1. LuH2 (Fm-3m), fixed LaH2 cell: PBE bulk modulus B0 16 GPa
2. RuCuAl2 (P4/mmm): PBEsol bulk modulus B0 172 GPa
3. ordered Ta0.5Nb0.5W (P4/mmm): MACE-MPA-0 (machine-learned potential) bulk modulus B0 284 GPa
4. In (I4/mmm), under 4 GPa: PBEsol bulk modulus B0 64 GPa; vs measured: In (fct, I4/mmm) at ambient pressure: bulk modulus = 41.1 GPa
5. zinc-blende CdS: PBEsol bulk modulus B0 62 GPa; vs measured: CdS (P63mc): bulk modulus = 62 GPa
6. Ga2AlP3 (I-4m2): PBEsol bulk modulus B0 86 GPa
7. wurtzite InN (P63mc): PBEsol bulk modulus B0 136 GPa; vs measured: bulk modulus = 126 GPa (wurtzite)
8. zinc-blende CdTe (F-43m), -1% biaxial strain in the (001) plane: PBEsol bulk modulus B0 43 GPa; vs measured: CdTe (zincblende, F-43m): bulk modulus = 42 GPa (powder, high-pressure XRD)
9. Ta3HfC4 (I4/mmm): PBEsol bulk modulus B0 322 GPa
10. NaLi2Y3S6 (C2/m): PBEsol bulk modulus B0 50 GPa
11. Cs2AgBiBr6 (Fm-3m): PBEsol bulk modulus B0 27 GPa; vs measured: bulk modulus = 27.3 GPa
12. NbMoN2 (P6_3/mmc): PBEsol bulk modulus B0 358 GPa